Computed values

BaZrO2 (space group No. 156) | r2SCAN meta-GGA | volume 17.2 Å3/atom
CaMg5Bi3 (space group No. 10) | r2SCAN meta-GGA | volume 28.5 Å3/atom
NbRuWTe6 (space group No. 2) | r2SCAN+rVV10 | volume 26.2 Å3/atom
Zn3Fe2Al4Te12 (space group No. 121) | HSE06+D3 | volume 28.5 Å3/atom
CuSi (space group No. 194) | r2SCAN meta-GGA | volume 13.8 Å3/atom
Zr2W3B3 (space group No. 12), spin polarization neglected | r2SCAN meta-GGA | volume 13.2 Å3/atom
NaAuHfO3 (space group No. 12) | r2SCAN meta-GGA | volume 13.8 Å3/atom
MgFe3O4 (space group No. 31) | r2SCAN+U | volume 11.7 Å3/atom
La6Ni23 (space group No. 225) | r2SCAN meta-GGA | volume 14.7 Å3/atom
Cu2Se3 (space group No. 31) | r2SCAN+rVV10 | volume 19.3 Å3/atom
W3Mo4Co (space group Im-3m) | r2SCAN meta-GGA | volume 15.3 Å3/atom
BiRuTaO7 (space group No. 186) | r2SCAN+rVV10 | volume 14.0 Å3/atom
Al3Si4Sb3 (space group No. 29) | r2SCAN+rVV10 | volume 25.4 Å3/atom
CaAgBi (space group No. 216) | r2SCAN+rVV10 | volume 27.2 Å3/atom
Fe2TiO4 (space group No. 12) | r2SCAN+U | volume 11.1 Å3/atom [expt.: Fe2TiO4 (Fd-3m): volume = 11.14 Å³/atom (diffraction)]
GaSbO4 (space group P21212), no spin | r2SCAN meta-GGA | volume 10.6 Å3/atom
NbNi3Se5 (space group Cm) | r2SCAN+rVV10 | volume 18.3 Å3/atom
BaCrMoTe4 (space group P1) | r2SCAN meta-GGA | volume 31.8 Å3/atom
Eu3Cu2Se4 (space group No. 2) | HSE06 hybrid DFT | volume 26.0 Å3/atom
Be2TiO4 (space group No. 15) | r2SCAN meta-GGA | volume 8.4 Å3/atom
Cr5O12 (space group No. 167) | r2SCAN+U | volume 15.0 Å3/atom
LaMnAlO4 (space group No. 129) | r2SCAN+U | volume 12.0 Å3/atom
Ca5GeP2 (space group No. 64) | r2SCAN meta-GGA | volume 27.4 Å3/atom
HfZr4C4 (space group P63/mmc) | r2SCAN meta-GGA | volume 14.5 Å3/atom
Cs2PtF6 (space group No. 164) | r2SCAN meta-GGA | volume 18.7 Å3/atom
Nb2Mn3Be (space group No. 194) | r2SCAN meta-GGA | volume 13.6 Å3/atom
Ti5O8 (space group No. 146) | r2SCAN+U | volume 11.2 Å3/atom
In3WO6 (space group No. 2) | HSE06 hybrid DFT | volume 12.4 Å3/atom
Ni2ZrO5 (space group R-3m) | r2SCAN+U | volume 11.9 Å3/atom
Pt3P4 (space group No. 61) | r2SCAN+rVV10 | volume 16.3 Å3/atom
BaFe3AsO7 (space group No. 166) | r2SCAN+U | volume 17.3 Å3/atom
SrMo2O7 (space group P1) | r2SCAN meta-GGA | volume 14.3 Å3/atom